{"compound": "zinc-blende AlP", "system": "Si dopant on a P site, 1 in 16", "method": "PBE", "a-axis length [angstrom]": 5.521, "average distance from the impurity site to the 4 nearest atoms [angstrom]": 2.431, "per-atom volume change ΔV/V_0 [%]": 0.851}
{"compound": "Ca3PCl3 perovskite", "method": "PBEsol", "a-axis length [angstrom]": 5.626, "experimental value": "a = 5.683 Å (diffraction)"}